First-principles data

Task: estimate the PET-OMat-S (machine-learned potential) result for Lu₄CuIn₃ (#123).
Answer: lowest optical phonon frequency at Γ (imaginary shown as negative) 41.75 1/cm

Q: What does HSE06@PBE give for NaBiS2 (R-3m)?
A: The computed energy gap is 2.1 eV.
As measured, NaBiS2 (alloy, Fm-3m) has a band gap of 1.4 eV (nanostructure, optical absorption).

Task: estimate the mBEEF result for AmOCl (P4/nmm) (+2.25% uniaxial strain along [110]).
Answer: net magnetic moment μ 2.0 Bohr magnetons per atom

Task: estimate the PET-OMat-S (machine-learned potential) result for Zr₄Cd (#12) (remark: without LO-TO splitting).
Answer: highest optical phonon frequency at Γ 172 1/cm

Q: What does hybrid DFT (HSE06) give for Ruddlesden-Popper Ba2ZrO4 (I4/mmm)?
A: The bulk modulus is 117 GPa.

Q: What does PET-MAD-S 1.6+D3(BJ) (machine-learned potential) give for Na₂HI (#123)?
A: The bulk modulus is 21 GPa.

Q: What does PET-MAD-S 1.6 (machine-learned potential) give for Ag₅Sn₂ (#2)?
A: The Voigt–Reuss–Hill shear modulus is 13.91 GPa, the E_Hill is 39.17 GPa, the νH is 0.408, the longitudinal sound speed in the polycrystalline material is 3.075 km/s, the polycrystalline transverse sound velocity is 1.212 km/s and the Debye temperature derived from elastic moduli is 152.0 K.

Q: What does DFT (PBEsol) give for Li9Mg2CoO3 (P-3m1)?
A: The DOS near EF (about ±0.4 eV) is 0.526 states/eV per atom, the spin polarization P close to the Fermi level is -56.40 % and the maximum atom-resolved spin moment is 1.441 μ_B.

Q: What does DFT (r2SCAN) give for SnPtO₄ (#65)?
A: The a-axis lattice constant is 6.540 Å, the b-axis lattice constant is 6.599 Å, the unit-cell parameter c is 3.198 Å, the mass density is 9.091 g/cm^3, the average nearest-neighbour interatomic distance is 2.010 Å and the shortest Pt–neighbor distance in the first coordination shell is 1.993 Å.

Task: estimate the DFT (r2SCAN) result for Li₂CsICl₂ (#121).
Answer: computed direct band gap 5.206 eV

Q: What does EAM (force field) give for AlAu₇ (#10)?
A: The cell volume per atom is 17 Å^3/atom.

Q: What does DFT (r2SCAN) give for MgHg₂Hf₃Ti₃Ag₃ (#35) (+0.5% axial strain in the [010] direction)?
A: The a-axis lattice constant is 4.342 Å, the b-axis lattice constant is 13.15 Å, the unit-cell parameter c is 8.050 Å, the mass density is 10.32 g/cm^3, the average nearest-neighbour interatomic distance is 2.889 Å and the shortest Mg–neighbor distance in the first coordination shell is 2.824 Å.

Q: What does DD-RSH-CAM give for rock-salt GaN (Fm-3m) (+0.75% biaxial strain in the (110) plane)?
A: The computed energy gap is 2.3 eV.
As measured, unstrained GaN (adamantine) has a band gap of 3.4 eV (300 K).

Q: What does PET-MAD-S 1.6+D3(BJ) (machine-learned potential) give for Hf₂Pt₂S₃Se₅ (#156)?
A: The bulk modulus is 40 GPa.

Q: What does DFT-LDA give for PbRuO₃ (#11) (under an applied pressure of 8 GPa) (remark: doubtful)?
A: The electron band mass is 2.18 m₀.

Q: What does vdW-DF3-opt1 give for ZrWS₄ (#10)?
A: The cell volume per atom is 19 Å^3/atom.